Calculated properties

Calculations on FeCoPt2 (P4/mmm, #123) with DFT-r2SCAN yield a volume of 14 Å³/atom.
Calculations on NaEuAsS4 (Ama2, #40) with r2SCAN+U, with Eu²⁺ and U = 5 eV yield a position of the lowest empty 4f level by r2SCAN+U of 10.8 eV and a position of the highest filled 4f level by r2SCAN+U of 0.4 eV.
Calculations on monoclinic cesium tin chloride (P2_1/c, #14) with DFT-r2SCAN yield a density of 3.36 g/cm³, an energy above competing phases of -27 meV/atom and a cohesive energy of 3.23 eV/atom. In the lab, it shows a density of 3.46 g/cm³ (monoclinic, single crystal, X-ray density).
With diffusion Monte Carlo on cohesion (with LDA's fixed nodes, against r2SCAN), we obtain for zinc-blende beryllium telluride a correction by diffusion Monte Carlo to the cohesive energy of -0.10 eV per atom.
With DFT-r2SCAN, we obtain for TiMo2Sn (Ama2, #40) (NM calculation) a volume of 17 Å³/atom.
Calculations on La2Fe8Ni9 (R-3m, #166) with DFT-r2SCAN yield a formation energy of -0.1 eV/atom.
Calculations on LiMgNb2B6 (R3m) (no spin) with DFT-r2SCAN yield a bulk modulus of 124 GPa.
Calculations on double perovskite Ba2YSbO6 (Fm-3m) with DFT-r2SCAN yield a volume of 15 Å³/atom.
Calculations on Ti8O11 (Cm, #8) with r2SCAN+U yield a volume of 11 Å³/atom.
With DFT-r2SCAN, we obtain for RbGe3As3 (Cmc2_1, #36) a bulk modulus of 22 GPa.
With DFT-r2SCAN, we obtain for Ba4Nb2O9 (Cm, #8) a magnetic moment of 0.0 μB/atom.
Calculations on Li2NiVO4 (Cm, #8) with DFT-r2SCAN yield a largest atomic moment of 1.56 μB, a magnetisation of 0.00 T and a lead of parallel spins over the best other order of -73 meV per magnetic atom.
With r2SCAN+U, we obtain for Mn2FeOF5 (Pmn2_1, #31) a density of 4.14 g/cm³ and an energy above competing phases of 7 meV/atom.
With DFT-PBE, we obtain for Ca3IrN3 (Cmcm, #63) a magnetic moment of 0.0 μB/atom.
Calculations on Y2RhIn8 (P4/mmm) with DFT-r2SCAN yield a formation energy of -0.5 eV/atom.
Calculations on K2Mn5Cl12 (C2/m, #12) with r2SCAN+U+rVV10 (remark: the magnetic order is undecided) yield a largest atomic moment of 4.49 μB, a magnetisation of 0.00 T and a lead of parallel spins over the best other order of -6 meV per magnetic atom.
Calculations on elpasolite Cs2KInF6 with DFT-HSE06 yield a computed band gap of 7.7 eV.
With r2SCAN+U, we obtain for BaFeO3 (I4/mcm, #140) a largest atomic moment of 3.52 μB, a magnetisation of 0.75 T, a size of the spin polarisation at Fermi level of 66 % and a lead of parallel spins over the best other order of 29 meV per magnetic atom. As measured, BaFeO3 (cubic perovskite, Pm-3m) has a saturation moment per atom of 0.7 μB (powder, in a saturating field, magnetisation).
With DFT-r2SCAN, we obtain for CaFeGe (P4/nmm, #129) a volume of 20 Å³/atom.
Calculations on SrSbO2I (Cmcm, #63) with DFT-HSE06 yield a magnetic moment of 0.0 μB/atom.
Calculations on Cs2MnO3 (C2/m, #12) with DFT-r2SCAN yield a magnetic moment of 0.0 μB/atom.
Calculations on Rb2PtAs2 (Cmmm, #65) with DFT-PBE yield a volume of 32 Å³/atom.
Calculations on Sr4MnO6 (I4/mmm, #139) with DFT-r2SCAN yield a computed band gap of 1.4 eV.
Calculations on FeRuO3F2 (C2, #5) with DFT-r2SCAN yield a largest atomic moment of 3.63 μB, a magnetisation of 0.00 T and a lead of parallel spins over the best other order of -36 meV per magnetic atom.